Compound, Symmetry, System, Functional, Remark, Result, experimental value
Ag2 Pb1 S3 Se1 Si1, "P1, no. 1", -, HISS, -, theoretical lowest direct bandgap 2.822 eV; mh* (harmonic average over directions) 0.602 m_0; G_Hill 12.58 GPa; VRH Young's modulus 33.85 GPa; ν (Hill average) 0.346; polycrystalline P-wave velocity 3.110 km s⁻¹, -
Ba2CdWO6, I4/m, at 4 GPa, HSE06, without LO-TO splitting, highest Γ-point phonon frequency 871 1/cm, "Ba2CdWO6 (Fm-3m) at ambient pressure: highest zone-centre phonon = 845 cm⁻¹ (powder, Raman)"
As2 Ga4 P1 Sb1, "I-4, no. 82", -1% axial strain in the [110] direction, r²SCAN, -, "energy relative to the unstrained structure 0.880 meV atom⁻¹; uniaxial stress (+ tensile, − compressive) -1.208 GPa", -
Al1 B2 Cr1 Mn1, "C2/m, no. 12", -, HSE06, -, G_Hill 205.4 GPa; VRH Young's modulus 488.7 GPa; highest zone-center phonon frequency of the computed cell 920.5 1/cm; energy relative to the composition-weighted average of Mn2AlB2 and Cr2AlB2 in their Cmmm forms -29.88 meV atom⁻¹; ν (Hill average) 0.190; polycrystalline P-wave velocity 9.628 km s⁻¹, -
Al6 Cu1 Si2, "P-62m, no. 189", -, MACE-MPA-0 (machine-learned potential), -, bulk modulus K 88 GPa, -
zinc-blende beryllium sulfide, -, biaxially strained by +1.5% in the (110) plane, HSE06, -, theoretical lowest direct bandgap 6.563 eV, -
Ag1 Ba4 Cu3 Mg4, "I4mm, no. 107", -, PBEsol, -, electronic DOS in a window of about ±0.4 eV centered on the Fermi energy 0.744 states/eV per atom; G_Hill 9.33 GPa; VRH Young's modulus 24.28 GPa; highest zone-center phonon frequency of the computed cell 247.7 1/cm; energy relative to the composition-weighted average of BaMgCu and BaMgAg in their P4/nmm forms 3.521 meV atom⁻¹; ν (Hill average) 0.302, -
GaAl2As3, I-4m2, at 1 GPa, HSE06, -, theoretical band gap 2.08 eV, -
Ag1 Ga1 Sr1 Zn1, "Cm, no. 8", -, vdW-DF2, -, electronic DOS in a window of about ±0.4 eV centered on the Fermi energy 0.545 states/eV per atom, -
Cs1 Te4 Tl1 Y2, "P-6m2, no. 187", -, MACE-MPA-0 (machine-learned potential), -, lowest zone-centre optic mode frequency (negative when imaginary) 26.07 1/cm, -
Au1 Cs5 I4, "I4/mmm, no. 139", -, r2SCAN+D3(BJ)-ATM, -, mh* (harmonic average over directions) 1.433 m_0, -
iron diantimonide (FeSb2), "I4/mcm, no. 140", -, HSE06, -, lowest zone-centre optic mode frequency (negative when imaginary) 29.34 1/cm, -